## tetragonal LaGa4 (space group No. 139)
DFT-r2SCAN results
ΔH_f: -0.56 eV per atom

## orthorhombic In2SeBr3Cl (space group No. 42)
DFT-PBEsol results
calculated band-gap energy: 0.81 eV

## InGa4P2As3 (space group R3m), +2.4% biaxial strain in the (0001) plane
r2SCANh results
calculated band-gap energy: 1.20 eV

## GeP (space group R-3m)
HSE06+D3(BJ) results
density of electronic states g(E) within roughly 0.2 eV on either side of the Fermi level: 0.022 states/eV per atom

## trigonal KCaBiI6 (space group No. 149), biaxial ε_∥ = +1.6%, (0001) plane
MACE-MPA-0 (machine-learned potential) results
V/N: 49.8 Å^3/atom

## orthorhombic Sr2CdS3 (space group No. 71)
DFT-r2SCAN results
remark: doubtful
direction-averaged hole mass m_h (harmonic mean): 0.696 m₀

## GaAl2N3 (space group P4/nmm), +2.4% biaxial strain in the (110) plane
DFT-r2SCAN results
calculated E_g^dir: 2.818 eV
experiment: GaAl2N3 (alloy, P63mc): band gap 4.87 eV (film, optical transmittance and reflectance)

## tetragonal IrTaO4 (space group No. 109)
DFT-PBEsol results
ΔH_f: -1.90 eV per atom

## tetragonal Ag2ZnSn (space group No. 119)
DFT-PBEsol results
elastic constant C13: 71.96 GPa
elastic constant C33: 122.8 GPa
elastic constant C44: 5.72 GPa
polarization-averaged intraband plasma energy: 7.858 eV
Drude plasma frequency for light polarized in the basal plane: 7.942 eV
Drude ħω_p (c-axis component): 7.687 eV

## RbNaH2I4 (space group I222)
DFT-r2SCAN results
direction-averaged hole mass m_h (harmonic mean): 1.091 m₀

## orthorhombic Mg3V2O8 (space group No. 64), ε_[001] = +2.4%, uniaxial
DFT-r2SCAN results
a-axis length: 5.996 angstrom
lattice parameter b: 11.37 angstrom
lattice constant c: 8.483 angstrom
theoretical density: 3.478 g/cm^3
average nearest-neighbour interatomic distance: 1.793 angstrom
shortest Mg–neighbor distance in the first coordination shell: 2.017 angstrom
experiment: Mg3V2O8 (Cmce): a = 6.062, b = 11.44, c = 8.315 Å (powder, 298 K, X-ray diffraction, on the paper's own axes); unstrained Mg3V2O8 (orthorhombic, Cmce): density 3.473 g/cm³ (calculated from unit cell, X-ray)

## LuSbCl6 (space group C2)
rVV10 results
remark: without LO-TO splitting
top zone-centre optical mode: 255 cm-1

## rhombohedral Ti2Si3C5 (space group No. 160)
PET-OMAD-S (machine-learned potential) results
remark: without LO-TO splitting
top zone-centre optical mode: 828 cm-1

## tetragonal NbVMo2 (space group No. 123)
DFT-PBEsol results
elastic constant C13: 152.6 GPa
elastic constant C33: 398.6 GPa
elastic constant C44: 59.62 GPa
ν_VRH: 0.345
longitudinal acoustic velocity (polycrystalline average): 6.131 km/s
polycrystalline transverse sound velocity: 2.986 km/s

## HfTi3Si2C6 (space group P3m1)
DFT-PBEsol results
lowest optical phonon frequency at Γ (imaginary shown as negative): 29.70 cm-1

## monoclinic ZrTiV10 (space group No. 12)
DFT-r2SCAN results
density of electronic states g(E) within roughly 0.4 eV on either side of the Fermi level: 1.573 states/eV per atom
highest Γ-point phonon frequency of the simulation cell: 269.5 cm-1